compound  symmetry  measured  method  mean atomic volume [Å³/atom]
SrTl$_2$AsP  P1, #1  -  DFT (PBEsol)  28.2
TaMoRuCo$_4$Rh  Amm2, #38  -  HSE06 hybrid DFT  12.2
Cd2V2O7  C2/m  Cd2V2O7 (P-1): volume 12.79 Å³/atom (296 K, diffraction)  DFT (PBEsol)  14.0
Ba$_4$SnP  P4/mmm, #123  -  DFT (PBEsol)  40.9
Ga2AlAsSb2  P1  -  PET-OMAD-S (machine-learned potential)  26.6
LaY2B6  R-3m  -  HSE06 hybrid DFT  12.7
DyNi2P2  I4/mmm  -  r2SCAN meta-GGA  13.9
YNiSiN  P4/nmm, #129  -  r2SCAN meta-GGA  13.5
Y$_3$Zn  Cmmm, #65  -  SG4  26.7
CoPdP  P4/nmm, #129  -  r2SCAN meta-GGA  12.4
TiCu$_3$  Fm-3m, #225  -  DFT (PBEsol)  12.4
Mg$_2$BeHg$_9$S$_6$Te$_6$  Cm, #8  -  HSE06 hybrid DFT  29.0